Computed values

formula, space group, case, theory, calculated energy gap [eV], experimental value
orthorhombic F2TeTh, #59, under uniaxial strain of -2.4% in the [001] direction, HSE06, 2.17, -
trigonal AlBN2, #156, at 2.5 GPa, DD-r2SCANH, 6.36, -
rhombohedral As2BiIn4N, #160, constrained to the In4NAs2Sb lattice, HSE06, 0.00, -
PtMn, P4/mmm, +1.5% biaxial strain in the (110) plane, PBEsol+SOC, 0.00, "unstrained PtMn (P4/mmm): band gap 0 eV (metallic, no gap)"
orthorhombic Ag2ScTi, #51, constrained to the ScTiPt2 lattice, HSE06, 0.00, -
ScRh3B2, P6/mmm, -, HSE06, 0.00, -
tetragonal ordered Mg0.25Zn0.25Cd0.25Hg0.25Se, #82, -, evGW0@r2SCAN, 1.94, -
cubic Ca3CdO4, #221, -, r2SCAN, 1.83, -
rhombohedral FH4K5, #166, -, HSE06, 4.55, -
tetragonal LuY4, #87, -, HSE06, 0.00, -
tetragonal Au2BeSiTe4, #82, constrained to the BeAg2SiTe4 lattice, revPBE0, 1.50, -
Ti4VMo3C4, R3m, -, HSE06, 0.00, -
Y2SiMoO8, I-4, -, HISS+SOC, 4.40, -
rhombohedral ordered AlTe0.5S0.5, #160, constrained to the Ga2TeS lattice, OFR2, 0.00, -
rhombohedral Au3SeTaTe3, #160, -, GW (G0W0 from HSE06), 1.70, -
half-Heusler yttrium platinum antimonide, -, under uniaxial strain of -0.75% in the [111] direction, HSE06, 0.78, unstrained YPtSb (F-43m): band gap 0.16 eV (high-temperature resistivity)